Computed values

Formula	Symmetry	Case	Functional	Remark	Result	lab value
Al2La5Ru3	I213	neutral missing Al atom (VAl), 40-atom simulation cell, with respect to the elemental phases	r²SCAN	-	formation energy 1.8 eV	-
AuCu3Al2	C2/c	neutral Al vacancy, 48-atom cell, from the pure elements	PET-MAD-S 1.6 (machine-learned potential)	-	formation energy 1.2 eV	-
CaCuGa2Pd	I-4m2	-	DFT-LDA	-	lowest optical phonon at the zone centre (negative if imaginary) 70.43 cm⁻¹	-
Rh5V	-	(010)-oriented slab, film thickness ~11 Å	r²SCAN	-	work function 4.7 eV	-
S3Sc4	Cmmm	-	r²SCAN	-	density of states within about 0.4 eV of the Fermi level 0.528 states/eV per atom	-
Al3As5In3P	P1	-	GGA-PBEsol	-	mean electron effective mass 0.07 electron masses	-
Cl3RhTe6	R-3c	neutral interstitial Cl (Cl_i), 40-atom simulation cell, with respect to the elemental phases	r²SCAN+rVV10	-	formation energy 0.0 eV	-
Cd2CsRb3Sn2Te8	P222	-	HSE	-	mean distance from Cs to its 10 nearest neighbours 3.870 Å	-
CdMg4O6Zn	C2/m	neutral missing Zn atom (VZn), periodic cell with 48 atoms	HSE	-	calculated widest gap near the Fermi level 3.754 eV; calculated gap between filled and empty levels 0.194 eV; net spin moment of the cell 2 μB; largest spin moment on one atom 0.365 μB	-
La2TiIr4Ge3	P-4m2	neutral H interstitial, 30-atom cell, from the pure elements	r²SCAN	-	formation energy -0.2 eV	-
PbSe (10-10)	P63/mmc	slab thickness = 3.6 Å	r²SCAN	-	work function 4.4 eV	-
Ni3O6Tl (1 0 0)	C2/m	slab thickness = 9.4 Å	PBEsol+DMFT	-	largest lasting moment of a d shell in the paramagnet 0.924 μB; largest instantaneous moment of a d shell 1.366 μB	-
MnPt8	I4/mmm	-	PBEsol+DMFT	-	largest lasting moment of a d shell in the paramagnet 3.895 μB; largest instantaneous moment of a d shell 4.008 μB	-
AgF6KRu	P312	neutral interstitial Ag (Ag_i), periodic cell with 27 atoms	LC-ωPBE	-	calculated gap between filled and empty levels 0.000 eV; net spin moment of the cell 5 μB; largest spin moment on one atom 1.188 μB	-
AsCdGaS (11-20)	R3m	slab thickness = 16.2 Å	HSE	-	surface energy 0.5 J/m²	-
AuLa4Ru	C2/c	-	GGA-PBEsol	-	formation energy -0.4 eV per atom	-
GeMo3Nb3Sn	R3	neutral N interstitial (N_i), 32-atom simulation cell, with respect to the elemental phases	SG4	doubtful: it includes the strain energy of another functional's geometry	formation energy 0.3 eV	-
P2Pd7SnTe2	I4/mmm	-	GGA-PBEsol	-	formation energy -0.5 eV per atom	-
CoNiCu2	P-6m2	(11-20) surface, 6.2 Å film	HISS	-	calculated band gap 0.0 eV	-
In2Ga4Te3Se3	Cm	sheet, 2 layers	MACE-MPA-0+D3(BJ) (machine-learned potential)	-	cleavage energy 0.3 J/m²	-
Al5Rh2	P63/mmc	-	DFT-LDA	doubtful: it includes the strain energy of another functional's geometry	formation energy -0.8 eV per atom	-
rhombohedral BiFeO3	R3c	-	GGA-PBEsol	-	largest spin moment on one atom 3.521 μB	ordered moment 3.9 μB (for Fe, give or take 0.2, including the spin that spreads onto neighbouring oxygen, at 5 K, by inelastic neutron scattering, on a single crystal)
S2Te2Y3	P-1	neutral missing Y atom (VY) (next to 3 S and 3 Te), 35-atom simulation cell, with respect to the elemental phases	SOGGA	doubtful: it includes the strain energy of another functional's geometry	formation energy 3.5 eV	-
AgCl3K	C2/c	neutral missing Cl atom (VCl) (2-fold site), 30-atom simulation cell, with respect to the elemental phases	GGA-PBEsol	doubtful	formation energy 1.2 eV	-